{"compound": "PtNi3", "space_group": "Pmmm", "system": "+0.8% uniaxial strain along [010]", "method": "PBEsol", "a [Å]": 2.592, "cell length b [Å]": 3.546, "lattice parameter c [Å]": 5.093, "calculated density [g/cc]": 13.17, "⟨dNN⟩ [Å]": 2.468, "distance from nickel to the closest atom in its first coordination shell [Å]": 2.410}
{"compound": "orthorhombic AuIn₄", "space_group": "Ccce", "method": "PBE", "a [Å]": 6.423, "cell length b [Å]": 12.39, "lattice parameter c [Å]": 6.547, "calculated density [g/cc]": 8.369, "⟨dNN⟩ [Å]": 2.903, "distance from gold to the closest atom in its first coordination shell [Å]": 2.903}
{"compound": "Cu2ZnSnS4", "space_group": "I-4", "method": "PBE", "a [Å]": 5.468, "lattice parameter c [Å]": 10.94, "calculated density [g/cc]": 4.463, "⟨dNN⟩ [Å]": 2.343, "measured": "a = 5.424, c = 10.861 Å (kesterite), density = 4.56 g/cm³ (kesterite)"}
{"compound": "trigonal ScGe₂SbTe₅", "space_group": "P3m1", "method": "rev-vdW-DF2", "a [Å]": 4.214, "lattice parameter c [Å]": 17.04, "calculated density [g/cc]": 6.019, "⟨dNN⟩ [Å]": 2.929}
{"compound": "monoclinic ZrHfSiO₆", "space_group": "P2", "method": "PBEsol", "a [Å]": 5.700, "cell length b [Å]": 6.385, "lattice parameter c [Å]": 5.733, "calculated density [g/cc]": 3.513, "⟨dNN⟩ [Å]": 1.767, "lattice angle β of the conventional cell [degrees]": 116.9}
{"compound": "hexagonal ordered W₀.₁₂₅Mo₀.₈₇₅N", "space_group": "P-6m2", "system": "uniaxially strained by +1% along [0001]", "method": "PBEsol", "a [Å]": 2.826, "lattice parameter c [Å]": 22.87, "calculated density [g/cc]": 10.15, "⟨dNN⟩ [Å]": 2.148, "distance from nitrogen to the closest atom in its first coordination shell [Å]": 2.123, "largest N–ligand distance in the first coordination shell [Å]": 2.238}
{"compound": "monoclinic titanium orthosilicate", "space_group": "C2", "system": "biaxially strained by +0.5% in the (100) plane", "method": "PBE", "a [Å]": 9.214, "cell length b [Å]": 5.314, "lattice parameter c [Å]": 9.335, "calculated density [g/cc]": 2.034, "⟨dNN⟩ [Å]": 1.706, "distance from titanium to the closest atom in its first coordination shell [Å]": 1.813}
{"compound": "orthorhombic AgCu₃V₄O₁₂", "space_group": "Immm", "method": "PBE+U", "a [Å]": 7.332, "cell length b [Å]": 7.410, "lattice parameter c [Å]": 7.416}
{"compound": "VPt2Se4Te2", "space_group": "C2/m", "method": "PBEsol", "a [Å]": 6.635, "cell length b [Å]": 11.15, "lattice parameter c [Å]": 5.312, "calculated density [g/cc]": 8.564, "⟨dNN⟩ [Å]": 2.544, "lattice angle β of the conventional cell [degrees]": 93.00}
{"compound": "orthorhombic TlGaTeSe", "space_group": "Ima2", "method": "PBEsol", "a [Å]": 6.555, "cell length b [Å]": 8.214, "lattice parameter c [Å]": 8.178, "calculated density [g/cc]": 7.250, "⟨dNN⟩ [Å]": 2.704}
{"compound": "rhombohedral antimony", "system": "under an applied pressure of 1.5 GPa", "method": "PBE", "a [Å]": 4.348, "lattice parameter c [Å]": 11.19, "calculated density [g/cc]": 6.623, "⟨dNN⟩ [Å]": 2.942, "distance from antimony to the closest atom in its first coordination shell [Å]": 2.942, "largest Sb–ligand distance in the first coordination shell [Å]": 2.942, "measured": "Sb (A7, alpha-arsenic type, R-3m) at ambient pressure: a = 4.3, c = 11.252 Å; Sb (rhombohedral, R-3m) at ambient pressure: density = 6.7 g/cm³ (293 K)"}
{"compound": "hexagonal Zr₃Al₃C₅", "space_group": "P6₃/mmc", "method": "r2SCAN", "a [Å]": 3.348, "lattice parameter c [Å]": 27.63, "calculated density [g/cc]": 5.135, "⟨dNN⟩ [Å]": 2.143, "distance from aluminum to the closest atom in its first coordination shell [Å]": 1.933, "largest Al–ligand distance in the first coordination shell [Å]": 2.051, "measured": "a = 3.347, c = 27.642 Å (powder, X-ray diffraction), density = 5.02 g/cm³ (ceramic)"}
{"compound": "tetragonal ordered PbHf₀.₅Zr₀.₅O₃", "space_group": "P4mm", "system": "biaxially strained by -1.6% in the (110) plane", "method": "r2SCAN", "a [Å]": 5.819, "lattice parameter c [Å]": 4.159, "calculated density [g/cc]": 9.201, "⟨dNN⟩ [Å]": 2.126, "distance from hafnium to the closest atom in its first coordination shell [Å]": 1.975, "largest Hf–ligand distance in the first coordination shell [Å]": 2.184}
{"compound": "orthorhombic Cd₃SSeTe", "space_group": "Imm2", "system": "biaxially strained by -1% in the (001) plane", "method": "PBE", "a [Å]": 4.386, "cell length b [Å]": 4.388, "lattice parameter c [Å]": 18.91, "calculated density [g/cc]": 5.256, "⟨dNN⟩ [Å]": 2.667, "distance from tellurium to the closest atom in its first coordination shell [Å]": 2.821}
{"compound": "rhombohedral Sn₂CGe", "space_group": "R3m", "system": "uniaxially strained by +2% along [1-100]", "method": "PBEsol", "a [Å]": 3.950, "lattice parameter c [Å]": 19.78, "calculated density [g/cc]": 6.088, "⟨dNN⟩ [Å]": 2.317, "distance from tin to the closest atom in its first coordination shell [Å]": 2.196, "largest Sn–ligand distance in the first coordination shell [Å]": 2.364}
{"compound": "LiAgF4", "space_group": "P21/c", "method": "PBEsol", "a [Å]": 5.379, "cell length b [Å]": 7.391, "lattice parameter c [Å]": 9.020, "calculated density [g/cc]": 3.944, "⟨dNN⟩ [Å]": 1.913, "lattice angle β of the conventional cell [degrees]": 116.3}
{"compound": "trigonal Cd₆SeSTe₄", "space_group": "P3", "system": "uniaxially strained by -1.2% along [1-100]", "method": "r2SCAN", "a [Å]": 7.740, "lattice parameter c [Å]": 7.394, "calculated density [g/cc]": 5.561, "⟨dNN⟩ [Å]": 2.685, "distance from sulfur to the closest atom in its first coordination shell [Å]": 2.553, "largest S–ligand distance in the first coordination shell [Å]": 2.595}
{"compound": "hexagonal TiCoSi", "space_group": "P-62m", "system": "uniaxially strained by -1% along [1-100]", "method": "PBEsol", "a [Å]": 5.914, "lattice parameter c [Å]": 3.695, "calculated density [g/cc]": 5.968, "⟨dNN⟩ [Å]": 2.381, "distance from silicon to the closest atom in its first coordination shell [Å]": 2.288, "largest Si–ligand distance in the first coordination shell [Å]": 2.593}
{"compound": "hexagonal GST-147", "space_group": "P-3m1", "method": "rev-vdW-DF2", "a [Å]": 4.307, "lattice parameter c [Å]": 23.57, "calculated density [g/cc]": 6.371, "⟨dNN⟩ [Å]": 3.032, "measured": "a = 4.23, c = 23.82 Å (trigonal layered 147 phase, single crystal, 300 K, powder XRD), density = 6.503 g/cm³ (trigonal, calculated from lattice parameters)"}
{"compound": "tetragonal silica", "space_group": "I-42d", "method": "LDA", "a [Å]": 4.928, "lattice parameter c [Å]": 7.284, "calculated density [g/cc]": 2.256, "measured": "a = 5.07, c = 7.17 Å (β-cristobalite); SiO2 (phase not stated): density = 2.65 g/cm³ (crystalline)"}
{"compound": "orthorhombic ordered Hf₀.₅Zr₀.₅O₂", "space_group": "Pmmn", "system": "uniaxially strained by +0.8% along [100]", "method": "PBEsol", "a [Å]": 3.598, "cell length b [Å]": 3.553, "lattice parameter c [Å]": 10.30, "calculated density [g/cc]": 8.418, "⟨dNN⟩ [Å]": 2.067, "distance from zirconium to the closest atom in its first coordination shell [Å]": 2.068}
{"compound": "orthorhombic V₂Cd₁₀Al₃", "space_group": "Pnnm", "method": "PBE", "a [Å]": 11.90, "cell length b [Å]": 17.29, "lattice parameter c [Å]": 3.010}
{"compound": "orthorhombic ordered GaP₀.₁₂₅As₀.₇₅Sb₀.₁₂₅", "space_group": "Pmm2", "method": "PBEsol", "a [Å]": 8.057, "cell length b [Å]": 8.061, "lattice parameter c [Å]": 5.670, "calculated density [g/cc]": 5.231, "⟨dNN⟩ [Å]": 2.436, "distance from gallium to the closest atom in its first coordination shell [Å]": 2.371}
{"compound": "InSbTe3", "space_group": "Immm", "system": "at 2 GPa", "method": "PBE", "a [Å]": 4.352, "cell length b [Å]": 6.197, "lattice parameter c [Å]": 22.70, "calculated density [g/cc]": 6.721, "⟨dNN⟩ [Å]": 3.051, "distance from tellurium to the closest atom in its first coordination shell [Å]": 2.996}
{"compound": "tetragonal Sr₃HfTi₂O₉", "space_group": "P4/mmm", "system": "under an applied pressure of 4 GPa", "method": "PBE", "a [Å]": 3.996, "lattice parameter c [Å]": 11.88, "calculated density [g/cc]": 5.958, "⟨dNN⟩ [Å]": 2.125, "distance from oxygen to the closest atom in its first coordination shell [Å]": 1.917, "largest O–ligand distance in the first coordination shell [Å]": 2.091}
{"compound": "trigonal lanthanum yttrium sulfide", "space_group": "P3m1", "system": "uniaxially strained by +1% along [11-20]", "method": "PBEsol", "a [Å]": 4.480, "lattice parameter c [Å]": 6.858, "calculated density [g/cc]": 4.477, "⟨dNN⟩ [Å]": 2.756, "distance from yttrium to the closest atom in its first coordination shell [Å]": 2.665, "largest Y–ligand distance in the first coordination shell [Å]": 2.669}
{"compound": "Hf2TaC3", "space_group": "I4/mmm", "method": "PBEsol", "a [Å]": 3.218, "lattice parameter c [Å]": 13.62, "calculated density [g/cc]": 13.51, "⟨dNN⟩ [Å]": 2.245}
{"compound": "rhombohedral ordered Mg₀.₅Cd₀.₅S₀.₅Se₀.₅", "space_group": "R3m", "system": "uniaxially strained by -2.4% along [0001]", "method": "PBEsol", "a [Å]": 4.194, "lattice parameter c [Å]": 19.79, "calculated density [g/cc]": 4.094, "⟨dNN⟩ [Å]": 2.483, "distance from sulfur to the closest atom in its first coordination shell [Å]": 2.423, "largest S–ligand distance in the first coordination shell [Å]": 2.538}
{"compound": "monoclinic Sc₂Cd₃SnO₈", "space_group": "Cm", "system": "uniaxially strained by +3% along [001]", "method": "r2SCAN", "a [Å]": 18.23, "cell length b [Å]": 3.329, "lattice parameter c [Å]": 6.570, "calculated density [g/cc]": 5.673, "⟨dNN⟩ [Å]": 2.086, "distance from oxygen to the closest atom in its first coordination shell [Å]": 1.988}
{"compound": "rhombohedral Zr₄Ti₂NbN₇", "space_group": "R-3m", "system": "biaxially strained by +1% in the (0001) plane", "method": "PBE", "a [Å]": 3.199, "lattice parameter c [Å]": 53.76, "calculated density [g/cc]": 6.812, "⟨dNN⟩ [Å]": 2.236, "distance from niobium to the closest atom in its first coordination shell [Å]": 2.229, "largest Nb–ligand distance in the first coordination shell [Å]": 2.229}
{"compound": "trigonal AgAuCuSn", "space_group": "P3m1", "system": "biaxially strained by -2% in the (0001) plane", "method": "r2SCAN", "a [Å]": 4.137, "lattice parameter c [Å]": 5.211, "calculated density [g/cc]": 10.47, "⟨dNN⟩ [Å]": 2.604, "distance from silver to the closest atom in its first coordination shell [Å]": 2.623, "largest Ag–ligand distance in the first coordination shell [Å]": 2.819}
{"compound": "NaMgF3", "space_group": "Pnma", "method": "PBEsol", "a [Å]": 5.495, "cell length b [Å]": 7.654, "lattice parameter c [Å]": 5.348, "calculated density [g/cc]": 3.080, "⟨dNN⟩ [Å]": 2.044, "shortest interatomic distance involving Mg [Å]": 1.983, "measured": "a = 5.485, b = 7.656, c = 5.349 Å (225 K, diffraction, on the paper's own axes), density = 3.03 g/cm³ (neighborite, measured specific gravity)"}